{"compound": "36H-carborundum", "system": "ε_biax = +1% in the (0001) plane", "method": "PET-OMAD-S+D3(BJ) (machine-learned potential)", "V/N [A^3/atom]": 10.3, "measured": "unstrained SiC (P3m1): volume 10.33 Å³/atom (diffraction)"}